formula  symmetry  case  theory  result  expt.
zircon-type lutetium orthovanadate  -  -  RPBE  lattice parameter a 7.170 angstrom; c 6.310 angstrom  a = 7.024, c = 6.229 Å (zircon-type, single crystal, 296 K, single-crystal X-ray diffraction)
CdEuGeS4  No. 40  -  DFT-r2SCAN  lattice parameter a 10.234 angstrom; unit-cell edge length b 10.154 angstrom  -
hexagonal close-packed technetium  -  -  revPBE+D3  bulk modulus 326 GPa  bulk modulus 281 GPa
Ti2GeC MAX phase  No. 194  -  r2SCANh  volume 13.2 A^3/atom  -
tetragonal bismuth chloride oxide  -  -  HSE06, corrected for spin-orbit coupling  calculated band gap 3.26 eV  band gap 3.22 eV
magnesite (MgCO3)  R-3c  on the r2SCAN structure  AFQMC  binding energy per atom relative to free atoms 5.71 eV/atom  cohesive energy 2725 kJ/mol (standard enthalpy of atomization)
Ba6SbB3S12  No. 14  geometry: r2SCAN-rVV10  HISS  calculated minimum direct energy gap 3.73 eV  -
BiAgP2Se6  No. 148  -  DFT-PBE  volume 29.7 A^3/atom  volume 25.30 Å³/atom (293 K, diffraction)
hexagonal vanadium diboride  -  -  BEEF-vdW  lattice parameter a 2.995 angstrom; c 3.029 angstrom  a = 3.01, c = 3.07 Å (C32)
sodium bromate  No. 198  -  PBE0  stiffness matrix element C33 51.6 GPa; stiffness matrix element C44 16.2 GPa; stiffness matrix element C66 16.2 GPa  C44 15 GPa (cubic, single crystal, 298 K)
CsCl-type PtSc  -  -  revPBE+D3  volume 17.0 A^3/atom  volume 17.45 Å³/atom (diffraction)
EuK2GeSe5  No. 14  -  r2SCAN0  μ_spin(Eu) 6.95 μB  -
KInTe2O6  No. 62  -  DFT-r2SCAN  binding energy per atom relative to free atoms 3.98 eV/atom  -
EuLi2GeS4  No. 121  -  r2SCAN+rVV10  calculated minimum direct energy gap 0.34 eV  -
beta-cadmium tellurite  -  -  DFT-r2SCAN  volume 15.1 A^3/atom  volume 14.95 Å³/atom (293 K, diffraction)
BaZnF4  Cmc21  -  rVV10  volume 15.2 A^3/atom  volume 14.81 Å³/atom (100 K, diffraction)